Calculated properties

antifluorite lithium oxide, under biaxial strain of +2.4% in the (110) plane, other dimensions fixed by r2SCANh => calculated band gap 6.43 eV [observed: unstrained Li2O (Fm-3m): band gap 8.0 eV]
CdZn2S2Se (C222), (001) in-plane biaxial strain of +0.5% by HISS => calculated band gap 2.39 eV
ordered GdInSe2.5S0.5 (Cm) by r2SCAN0 => calculated band gap 1.88 eV
Hf2ZrCrN2 (Amm2) by HSE06 hybrid DFT => calculated band gap 0.00 eV
ordered La2TiMg0.5Zn0.5N (I4/mmm) by PBEsol+DMFT => calculated band gap 0.00 eV
Ca2Zn2OSe2F2 (I4/mmm) by DFT (PBEsol) => calculated band gap 2.45 eV
ordered Mo0.75W0.25N (P-6m2), uniaxially strained by -0.8% along [11-20] by AM05 => calculated band gap 0.00 eV
IrAlS (Pmn2_1), in the unit cell of IrGaS by DD-PBE0 => calculated band gap 0.90 eV
Ti3AlB (Pm-3m) by HSE12 => calculated band gap 0.00 eV
ScInGaN3 (P3m1), +1.5% uniaxial strain along [0001], other dimensions held by DFT-LDA => calculated band gap 1.34 eV
LaNi3Cu2 (P6/mmm), -1.2% biaxial strain in the (0001) plane by DFT (PBEsol) => calculated band gap 0.00 eV [observed: unstrained LaNi3Cu2 (Haucke compound, P6/mmm): band gap 0 eV (a metal, no gap)]
lanthanum yttrium oxide (P3m1), (0001) in-plane biaxial strain of -2.25% by BLYP => calculated band gap 4.26 eV
In4NPAs2 (I-4) by HSE06 hybrid DFT => calculated band gap 0.28 eV
GaAl2P3 (Imm2), under biaxial strain of +3% in the (001) plane, other dimensions fixed by PBEsol+D3(BJ) => calculated band gap 1.37 eV
calcium indate (P2_1/m) by r2SCAN meta-GGA => calculated band gap 2.61 eV [observed: CaIn2O4 (orthorhombic, Pnma): band gap 3.88 eV (powder, diffuse reflectance)]
L12-ordered Ni3Co by HSE06 hybrid DFT => calculated band gap 0.00 eV
Ba2IrO3 (Immm) by HSE06 hybrid DFT => calculated band gap 0.00 eV
ordered Sr0.5Ca0.5S (R-3m) by HSE06 hybrid DFT => calculated band gap 3.42 eV
beta-gallium telluride, uniaxially strained by +1.2% along [1-100] by HSE06+D3 => calculated band gap 0.92 eV [observed: GaTe (P63/mmc): smallest direct gap 1.45 eV (film, optical transmission)]
ordered In0.6Al0.4Sb0.4As0.6 (R3m), uniaxially strained by +1% along [1-100] by DFT (PBEsol) => calculated band gap 0.00 eV
scandium(III) selenide (C2/m) by r2SCANh => calculated band gap 1.64 eV [observed: Sc2Se3 (Fddd): band gap 2.13 eV]
ordered BaS0.5Te0.5 (R-3m) by PBEsol0 => calculated band gap 2.95 eV
CdZnSeTe (Pmm2), +2% biaxial strain in the (001) plane by HSE06 hybrid DFT => calculated band gap 1.48 eV
Na2YSbTe4 (P2/m) by LDA (VWN) => calculated band gap 0.90 eV
LiGaS2 (I-42d) by HSEsol => calculated band gap 4.26 eV [observed: LiGaS2 (orthorhombic Pna21): band gap 4.15 eV (single crystal, optical absorption)]
CsGeP (P3m1) by SCAN => calculated band gap 0.51 eV
ordered ZnSn0.5Si0.5P2 (I-4) by HSE06 hybrid DFT => calculated band gap 2.03 eV
Ga2Al2BiSb3 (C2) by HSE06 hybrid DFT => calculated band gap 0.94 eV
ordered LiAlSe1.5Te0.5 (C2) by HSE06 hybrid DFT => calculated band gap 3.54 eV
vanadium disilicide (Cmcm) by r2SCAN-L => calculated band gap 0.00 eV [observed: VSi2 (P6222): band gap 0 eV (a metal, no gap)]
CsAlSi (P-6m2) by rSCAN => calculated band gap 0.30 eV
La2YCu3O6 (C2/m) by HSE06 hybrid DFT => calculated band gap 3.81 eV